crystal  symmetry  case  functional  remark  result  measured
FePtNi6  Pmm2  -  EAM (force field)  -  mean atomic volume 11.1 Å³/atom  -
sudburyite (PdSb)  P63/mmc  +1.5% biaxial strain in the (10-10) plane  revTPSS  -  density of electronic states g(E) within roughly 0.2 eV on either side of the Fermi level 0.453 states/eV per atom; elastic strain energy 3.367 meV/atom; mean in-plane stress σ_∥ (positive = tensile) 1.690 GPa  -
ordered Na0.25Li1.75O  Cm  under biaxial strain of +1% in the (010) plane  DFT-PBEsol  -  mean atomic volume 9.0 Å³/atom  -
Al2PAs  R3m  -  PBE+D3(BJ)  -  m_e* 0.32 m0  -
YSc2Ga2N5  R3m  -  MACE-MPA-0 (machine-learned potential)  -  formation energy -1.09 eV per atom  -
PtIr2Al6  Pmmm  (001) biaxial strain, ε_∥ = +1%, ε_⊥ = 0  DFT (r2SCAN)  -  density of electronic states g(E) within roughly 0.2 eV on either side of the Fermi level 0.379 states/eV per atom  -
YLiOTe  P3m1  -  DFT-PBE  -  mean atomic volume 21.5 Å³/atom  -
Sn2HfRuO6  P4/mmm  -  DFT-PBEsol  -  density of electronic states g(E) within roughly 0.2 eV on either side of the Fermi level 0.386 states/eV per atom; spin polarisation of the electronic states near the Fermi level 6.86 %; maximum spin magnetic moment on a single atom 0.709 Bohr magnetons  -
PbZn4Se3Te2  R3m  -  DFT-PBEsol  -  mean atomic volume 26.9 Å³/atom  -
ordered Sc0.25In0.75N  Pm-3m  +2.4% uniaxial strain parallel to [111]  DFT-PBE  -  mean atomic volume 12.9 Å³/atom  -
Fe3PdNi2  C2/m  -  EAM (force field)  -  mean atomic volume 12.0 Å³/atom  -
ScLaO3  R3c  -  vdW-DF-C09  doubtful  mean atomic volume 13.1 Å³/atom  ScLaO3 (Pnma): volume = 13.31 Å³/atom (diffraction)
ZrSe2  P-3m1  -  optB88-vdW  -  elastic constant C33 47.58 GPa; elastic constant C44 14.67 GPa; ν (Hill average) 0.230  -
LuYAl2O6  R32  -  DFT-PBE  doubtful: it includes the strain energy of another functional's geometry  formation energy -3.21 eV per atom  -
ordered InP0.25Sb0.75  P3m1  under biaxial strain of +1.6% in the (0001) plane  vdW-DF2  -  density of electronic states g(E) within roughly 0.2 eV on either side of the Fermi level 0.099 states/eV per atom; elastic strain energy 3.797 meV/atom; mean in-plane stress σ_∥ (positive = tensile) 0.979 GPa  -
K2BaGeO4  I-4  pressurized to 6 GPa  HSE06@PBE  -  calculated direct gap E_g,dir 5.196 eV  -
MgCdSnGeO6  R3  under biaxial strain of +3% in the (0001) plane  PET-OMat-S (machine-learned potential)  -  elastic strain energy 20.44 meV/atom; mean in-plane stress σ_∥ (positive = tensile) 9.236 GPa  -
NbHf3O8  C222  +2.4% uniaxial strain along [100], other dimensions held  DFT-PBEsol  -  density of electronic states g(E) within roughly 0.4 eV on either side of the Fermi level 0.333 states/eV per atom; elastic strain energy 6.175 meV/atom; uniaxial stress (tension positive) 6.422 GPa  -
AlB5N6  P-62m  -  DFT (LDA)  -  calculated direct gap E_g,dir 2.643 eV  -
cubic spinel ZnIn2S4  -  -  DFT-PBE  -  mean atomic volume 22.6 Å³/atom  volume = 21.21 Å³/atom (diffraction)
VMoSe2Te2  -  ultrathin sheet  PET-OMat-S (machine-learned potential)  -  formation energy -0.49 eV per atom  -
GeTiO4  Pmn21  -  DFT (LDA)  -  mean atomic volume 9.7 Å³/atom  -
Al2SiO5  C2/c  -  hybrid DFT (HSE06)  -  calculated direct gap E_g,dir 8.011 eV  Al2SiO5 (Pnma): band gap = 9.1 eV (single crystal, XPS valence edge plus core-level electron energy loss onset)
La2YLuO6  Pm  +3% uniaxial strain parallel to [100]  MACE-MPA-0 (machine-learned potential)  -  elastic strain energy 4.113 meV/atom; uniaxial stress (tension positive) 3.002 GPa  -